Computed values

ordered Ge0.125Si0.875 in No. 121 was studied in LDA, where its bulk modulus B equals 90 GPa.
Within HSEsol, ordered PbS0.2Se0.4Te0.4 in No. 44 is found to have a calculated energy band gap of 0.60 eV.
Ba2LaAg5Se6 in No. 12 was studied in PBEsol, where its effective mass of electrons equals 0.54 mₑ.
Hg2Zn5S6Se in No. 160 was studied in Stillinger-Weber (force field), where its softest optical mode frequency at q = 0 (negative if unstable) equals 26.33 cm⁻¹.
TiPdSi2 in No. 26 was studied in LDA (VWN), where its calculated energy band gap equals 0.00 eV.
wurtzite GaN (at 9 GPa) was studied in PBEsol, where its calculated direct band gap equals 1.985 eV. In the lab, GaN (2H, P63mc) at ambient pressure shows a band gap of 3.39 eV (direct).
ordered In0.5Al0.5As0.5Sb0.5 in No. 160 was studied in PBE, where its enthalpy of formation equals -0.18 eV per atom.
PdIn2Zn in No. 25 was studied in MACE-MPA-0 (machine-learned potential), where its softest optical mode frequency at q = 0 (negative if unstable) equals 57.26 cm⁻¹.
Within PW91, NiCu in No. 59 (-0.75% biaxial strain in the (001) plane) is found to have an average DOS within approximately ±0.2 eV of the Fermi level of 0.960 states/eV per atom and a mean magnitude of the group velocity on the Fermi surface of 2.296 10⁵ m/s.
ordered Cs0.5Rb0.5F in No. 166 was studied in PBE, where its Voigt–Reuss–Hill shear modulus equals 11.36 GPa, its isotropic Young's modulus in the Voigt–Reuss–Hill (VRH) scheme equals 29.22 GPa, its single-crystal elastic constant C11 equals 37.00 GPa, its single-crystal elastic constant C12 equals 14.52 GPa and its single-crystal elastic constant C13 equals 16.68 GPa.
Within PBEsol, InGaAlN3 in P3m1 is found to have an effective mass of electrons of 0.13 mₑ.
GeSi2O6 in No. 5 (+2% biaxial strain in the (001) plane) was studied in PBEsol (remark: doubtful), where its hole conductivity effective mass (directional harmonic mean) equals 3.183 mₑ.
Within optB88-vdW, InTe in No. 12 is found to have a softest optical mode frequency at q = 0 (negative if unstable) of 44.86 cm⁻¹.
CsCl-type HgMn in No. 221 (+0.5% uniaxial strain along [001]) was studied in PET-OMat-S (machine-learned potential), where its strain energy E_s equals 0.050 meV per atom and its axial stress under uniaxial loading (tensile positive) equals 0.123 GPa.
Within PBE+U, Eu3Pd5Si in No. 74 is found to have a total magnetic moment per atom of 2.39 μB/atom.
Within SevenNet-l3i5 (machine-learned potential), Nd2NiO4 in No. 139 (at 3 GPa) (remark: not the ground state) is found to have a volume of 12.9 Å³/atom. As measured, Nd2NiO4 (I4/mmm) at ambient pressure has a volume of 12.96 Å³/atom (diffraction).